We ran PET-OMat-S (machine-learned potential) on La2NiSnO6 (space group No. 225) (under an applied pressure of 10 GPa) and found that its volume is 12.3 Å³ per atom.
Experimentally, Zr3Sn (Pm-3n) has a volume of 22.31 Å³/atom (diffraction). We ran PBEsol on Zr3Sn (space group Fm-3m) and found that its volume is 21.4 Å³ per atom.
We ran LDA on Ge4S2SeTe (space group Pm) (+1% biaxial strain in the (001) plane) and found that its volume is 22.0 Å³ per atom.
When BaCuVF6 (space group No. 163) is calculated with PBE+U, the volume is 16.8 Å³ per atom.